First-principles data

crystal, symmetry, system, method, theoretical smallest direct gap [eV], experiment
MgCdZn2S4, Amm2, +1.2% biaxial strain in the (010) plane, HSE06@PBE, 2.890, -
rhombohedral GaLaO3, R-3c, -, HSE06@PBE, 4.984, GaLaO3 (Pnma): band gap 4.4 eV
GaPO4 (gallium phosphate), #62, -, DFT-LDA, 3.823, GaPO4 (P3121): band gap 7.1 eV
MgAl2O4 (magnesium aluminate), #74, -, PBE0@PBE, 7.059, -